Computed values

Q: What does DD-r2SCANH give for GdBiO4 (space group C2/c)?
A: The calculated largest E_g near the Fermi energy is 3.070 eV, the calculated E_LUMO − E_HOMO is 2.163 eV and the max. atomic spin moment m_s is 6.945 μB.

Task: estimate the GW (G₀W₀@r2SCAN) result for Na substituting for K in KNbO3 (space group P4mm) (1 in 8).
Answer: calculated largest E_g near the Fermi energy 2.839 eV and calculated E_LUMO − E_HOMO 2.839 eV

Task: estimate the hybrid DFT (HSE06) result for Er on the Mo site in tetragonal BaMoO4 (1 in 4) (remark: doubtful).
Answer: calculated largest E_g near the Fermi energy 2.191 eV
In experiments on undoped BaMoO4 (scheelite, I41/a), the optical gap is 4.47 eV (powder, ball-milled 30 min at 850 rpm, crystallite size 27 nm, UV-Vis absorption).

Task: estimate the evGW0@r2SCAN result for scheelite ScVO4.
Answer: calculated largest E_g near the Fermi energy 4.732 eV and calculated E_LUMO − E_HOMO 4.732 eV
Experimentally, ScVO4 (I41/amd) has an optical gap of 3.49 eV (77 K, lowest band of the luminescence excitation spectrum).

Task: estimate the hybrid DFT (HSE06) result for Ge substituting for As in Tl2BiAsTe4 (space group P2/m) (1 in 4).
Answer: calculated largest E_g near the Fermi energy 0.516 eV and calculated E_LUMO − E_HOMO 0.000 eV

Task: estimate the GW (G₀W₀@r2SCAN) result for Mg on the Ca site (site 1 of 2) in NaCa2AgBr6 (space group R3) (1 in 6).
Answer: calculated largest E_g near the Fermi energy 5.335 eV and calculated E_LUMO − E_HOMO 5.335 eV

Q: What does DFT-PBEsol give for Sn on the As site in NaH4AsO5 (space group P21/m) (1 in 4)?
A: The calculated largest E_g near the Fermi energy is 3.519 eV and the calculated E_LUMO − E_HOMO is 0.039 eV.

Q: What does DD-r2SCANH give for BaH2SiP4O14 (space group P-1)?
A: The calculated largest E_g near the Fermi energy is 10.30 eV and the calculated E_LUMO − E_HOMO is 10.30 eV.

Task: estimate the GW (G₀W₀@r2SCAN) result for Si on the Bi site in MnBiSe2I (space group C2/m) (16.7% Si) (remark: not the ground state; doubtful).
Answer: calculated largest E_g near the Fermi energy 0.973 eV and calculated E_LUMO − E_HOMO 0.973 eV

Q: What does DD-RSH-CAM give for LiSrCuF6 (space group P312) (remark: doubtful)?
A: The calculated largest E_g near the Fermi energy is 9.520 eV.

Task: estimate the GW (G₀W₀@r2SCAN) result for a neutral vacant H site in Li4HF3 (space group Pm-3m) (32-atom cell) (remark: doubtful).
Answer: calculated largest E_g near the Fermi energy 4.510 eV

Q: What does hybrid DFT (HSE06) give for a neutral vacant F site (3-fold site) in BaSr2ZnF8 (space group P2/m) (36-atom cell)?
A: The calculated largest E_g near the Fermi energy is 4.882 eV, the calculated E_LUMO − E_HOMO is 1.539 eV, the total spin moment per cell is 1 μB and the max. atomic spin moment m_s is 0.165 μB.